Calculated properties

Li3As [Fm-3m], on the lattice of Li3Sb by revPBE+D3(BJ)+SOC → electron band mass 0.40 mₑ
2H-SnS2 by r²SCAN+D3(BJ) → electron band mass 0.43 mₑ
ordered Ba1.5Sr0.5NBr [Pm] by DFT (LDA) (remark: doubtful) → electron band mass 0.59 mₑ
Cs2AgSbCl6 double perovskite [Fm-3m], (111) biaxial strain, ε∥ = +3.6%, ε⊥ = 0 by WC → electron band mass 0.36 mₑ
B3 AlP by DFT (r2SCAN) → electron band mass 0.32 mₑ
B1 MgO, uniaxial strain ε = +1.6% along [001] by rev-vdW-DF2 → electron band mass 0.34 mₑ
CdSnS2 [P-4m2] by DFT (LDA) → electron band mass 0.34 mₑ
zinc-blende InP [F-43m], under 8 GPa by DFT-PBE → electron band mass 0.08 mₑ; vs experimental value: InP (F-43m) at ambient pressure: electron mass 0.079 m_e (interband magnetooptic transitions)
rock-salt CsBr [Fm-3m] by DFT (r2SCAN) → electron band mass 0.39 mₑ
wurtzite ZnO, (0001) biaxial strain, ε∥ = +1.6%, ε⊥ = 0 by DFT-PBE → electron band mass 0.14 mₑ; vs experimental value: unstrained ZnO (P63mc): electron mass 0.24 m_e (298 K)
C [Fd-3m], +1.6% biaxial strain in the (001) plane, other dimensions held by SCC-DFTB (tight binding) → electron band mass 0.39 mₑ; vs experimental value: unstrained C (diamond, Fd-3m): electron mass 0.386 m_e (single crystal, conductivity, time-resolved cyclotron resonance)
rutile GeO2, under 4 GPa by DFT-PBEsol → electron band mass 0.24 mₑ
1T-SnSe2 [P-3m1] by PBE+D3(BJ) (remark: doubtful: the gap is so narrow that the bands may be inverted) → electron band mass 0.25 mₑ; vs experimental value: electron mass 0.4 m_e (trigonal)
Ca2ZnN2 [I4/mmm] by DFT-PBEsol → electron band mass 1.19 mₑ
frankdicksonite (BaF2) by LDA (VWN) → electron band mass 0.48 mₑ
NaInO2 [R-3m] by SCAN → electron band mass 0.29 mₑ
LiAg3Cl4 [Pm-3m] by DFT-PBE → electron band mass 0.29 mₑ
zinc-blende CdTe, ε_biax = +1.2% in the (001) plane by WC → electron band mass 0.05 mₑ; vs experimental value: unstrained CdTe (F-43m): electron mass 0.096 m_e
zinc-blende GaP [F-43m] by rSCAN → electron band mass 0.31 mₑ; vs experimental value: electron mass 0.35 m_e (zincblende)
cubic ZnSe by DFT-PBE → electron band mass 0.09 mₑ; vs experimental value: electron mass 0.17 m_e (zincblende, 300 K, density-of-states)
hexagonal La2O2S, under 8 GPa by DFT (LDA) (remark: doubtful) → electron band mass 0.89 mₑ
T2-MgAl2C2 [P-3m1], under 8 GPa by DFT-PBEsol → electron band mass 0.35 mₑ
B2NP [I-42d], ε_biax = +1% in the (110) plane by vdW-DF-C09 → electron band mass 0.34 mₑ
ordered Ga0.75Al0.25P [I-42m] by DFT (LDA) (remark: doubtful) → electron band mass 0.35 mₑ